First-principles data

vdW-DF-C09 gives Co₃Au [Pm3̄m] (+4.5% strain applied along the [111] axis) a magnetic moment per atom of 1.3 μB/atom. RPBE gives Fe₂IrPd [P4/mmm] a magnetic moment per atom of 0.0 μB/atom. In the lab, Fe2O3 (R-3c) shows a saturation moment per atom of 0.002 μB (α (hematite), in a saturating field, along perpendicular to [111], weak ferromagnetic moment of canted antiferromagnet). LAK predicts that alpha-iron(III) oxide has a magnetic moment per atom of 0.0 μB/atom. rSCAN predicts that HgMn₃Te₄ [P3̄m1] ((101̄0)-layered antiferromagnetic order) has a magnetic moment per atom of 0.0 μB/atom. When MnCo2Si (Fm-3m) is measured, the saturation moment per atom is 1.23 μB (L2_1 Heusler). PBEsol predicts that Heusler MnCo2Si [Fm-3m] has a magnetic moment per atom of 1.2 μB/atom. Measurements on FeBr2 (P-3m1) find a saturation moment per atom of 1.416 μB (in a saturating field, 4.2 K, magnetization above the metamagnetic transition at 3.15 T). LAK predicts that CdI2-type iron(II) bromide has a magnetic moment per atom of 1.3 μB/atom. PBEsol gives CoNiSi₂ [Pmm2] (-1.5% strain applied along the [001] axis) a magnetic moment per atom of 0.1 μB/atom. PBE gives FePtPdNi [P2/m] (+4.5% uniaxial strain along [100], other dimensions held) a magnetic moment per atom of 1.2 μB/atom.